[PET-OMat-S (machine-learned potential)] BaSrLa2N2Se2 (space group Pc): formation energy = -1.6 eV/atom
[HSE06] In7AlAs8 (space group I-4m2): calculated max. energy gap near EF = 0.643 eV, calculated highest occupied to lowest unoccupied eigenvalue gap = 0.643 eV
[HSE06] Ge5Si (space group P-1): calculated max. energy gap near EF = 0.981 eV, calculated highest occupied to lowest unoccupied eigenvalue gap = 0.981 eV
[HSE06] In6GaAlN8 (space group Pm), neutral missing In atom (v_In) (site 4 of 6), 32-atom cell, chemical potentials of the pure elements (remark: doubtful: it includes the strain energy of another functional's geometry): formation energy = 6.3 eV
[r²SCAN+D3(BJ)] Ta2CrS6 (space group C2/m): unit-cell parameter a = 15.42 angstrom, cell length b = 3.388 angstrom, cell length c = 7.127 angstrom, D_calc = 5.672 g/cm3, average nearest-neighbor distance ⟨dNN⟩ = 2.396 angstrom, cell angle beta (conventional cell) = 107.6 deg
[HSE06] ZrNbCN (space group P3m1), Pb at the Zr position (Pb_Zr) (site 3 of 3), 1 of 12 replaced: DOS near EF (about ±0.4 eV) = 0.208 states/eV per atom
[mBEEF] Hf4S4SeTe3 (space group P3m1), Br at the S position (Br_S) (site 2 of 4), 1 of 12 replaced (remark: doubtful: it includes the strain energy of another functional's geometry): energy of substitution = 0.5 eV
[rVV10] Ga7AlSe5S3 (space group P3m1), neutral S vacancy (site 2 of 3), 48-atom cell, from the pure elements: formation energy = 3.1 eV
[HSE06] ZrIrP (space group Pnma), (100) slab, film thickness 6.5 Å (remark: doubtful: it includes the strain energy of another functional's geometry): E_surf = 2.5 J m⁻²
[GGA-PBEsol] SrCu2Sn (space group P6_3/mmc): DOS near EF (about ±0.2 eV) = 0.371 states/eV per atom, Voigt–Reuss–Hill shear modulus = 27.98 GPa, modulus of elasticity (Hill average) = 71.81 GPa, single-crystal elastic constant C11 = 139.5 GPa, single-crystal elastic constant C12 = 62.18 GPa, single-crystal elastic constant C13 = 14.90 GPa
[r²SCAN] CrRh3 (space group P-6m2): DOS near EF (about ±0.4 eV) = 1.066 states/eV per atom
[PET-OMAD-S (machine-learned potential)] HgZnS2 (space group Pna2_1) (remark: without LO-TO splitting): maximum zone-center phonon frequency (no LO-TO splitting) = 320 1/cm
[r²SCAN] Si7CGe6 (space group R3), Al substituting for Si (site 2 of 3), 1 in 14: energy of substitution = 0.1 eV
[r²SCAN] Nb2V2C3 (space group C2/m), (001) slab, film thickness 14.9 Å: E_surf = 2.4 J m⁻²
[r²SCAN] Pb8Se3Te5 (space group Pmm2), neutral missing Pb atom (v_Pb) (site 2 of 6), 32-atom host supercell: mean radial shift ⟨Δr⟩ of the defect's first neighbours (negative if inward) = 0.024 angstrom, maximum host-atom displacement = 0.357 angstrom
[HISS] Pd3Ni (space group P4/mmm), neutral Pd antisite on the Ni site (Pd_Ni), 32-atom host supercell (remark: doubtful: the run may have ended in a false, metastable or unconverged electronic or spin state): total magnetic moment per cell = 14.92 μ_B, maximum site-projected spin moment = 1.465 μ_B
[MS-PBEl] MgTb (space group Pm-3m): DOS near EF (about ±0.2 eV) = 3.662 states/eV per atom, mean magnitude of the group velocity on the Fermi surface = 0.884 10⁵ m/s, degree of spin polarisation around EF = -73.49 %, maximum site-projected spin moment = 5.862 μ_B [experiment: ordered moment 7.34 μB (for Tb, 4.2 K, neutron diffraction)]
[GGA-PBEsol] HfTi2SnS8 (space group C2/m), Sb at the S position (Sb_S) (next to 1 Hf and 2 Ti), 1 of 32 replaced: DOS near EF (about ±0.4 eV) = 0.318 states/eV per atom
[r²SCAN] Ga7P4As2Sb (space group Cm), neutral missing Ga atom (v_Ga) (site 7 of 7), 42-atom host supercell (remark: doubtful: the moment doesn't fit the electron count, so bands are partly filled on this k-mesh): total magnetic moment per cell = 1.627 μ_B, maximum site-projected spin moment = 0.260 μ_B
[r²SCAN] Mn2CoNi5 (space group P4/mmm), Ag at the Mn position (Ag_Mn) (next to 12 Ni), 1 of 8 replaced: DOS near EF (about ±0.4 eV) = 0.709 states/eV per atom, degree of spin polarisation around EF = -48.59 %, total magnetic moment per cell = 46.12 μ_B, maximum site-projected spin moment = 3.660 μ_B
[mBEEF] BaMgGe (space group P2_13) (remark: doubtful: it includes the strain energy of another functional's geometry): formation energy = -0.5 eV/atom
[HSE06] Sr5Pb3F (space group Fmmm), neutral F interstitial (F_i), 36-atom host supercell: DOS near EF (about ±0.4 eV) = 0.508 states/eV per atom
[GGA-PBEsol] Ir6NiGa5, (001)-oriented film, approximately 13 Å thick, {110} in cubic notation: DOS near EF (about ±0.2 eV) = 0.628 states/eV per atom, degree of spin polarisation around EF = -6.15 %, maximum site-projected spin moment = 0.367 μ_B
[r²SCAN] Hf6CN5 (space group R-3), neutral C antisite on the N site (C_N) (site 2 of 3), 48-atom host supercell: DOS near EF (about ±0.4 eV) = 0.214 states/eV per atom